DFT results

Compound, Space group, Case, expt., Method, Result
LiBGeO4, I-4, -, -, HSE06@PBE, calculated band gap 6.7 eV
hafnium silicate, C2, -, HfSiO4 (I41/amd): volume 10.73 Å³/atom (diffraction), SevenNet-l3i5 (machine-learned potential), volume 20 Å³ per atom
Cr2TiS4, C2/m, +1% uniaxial strain along [001], -, PBEsol, lattice parameter a 12.55 Å; lattice constant b 3.371 Å; lattice constant c 6.043 Å; ρ 4.141 g cm⁻³; average nearest-neighbor distance 2.363 Å; shortest S–X distance (X in the first shell) 2.326 Å
InGa5Sb2As4, Pm, -, -, PBEsol, avg. NN distance at the Sb site (4 neighbors) 2.644 Å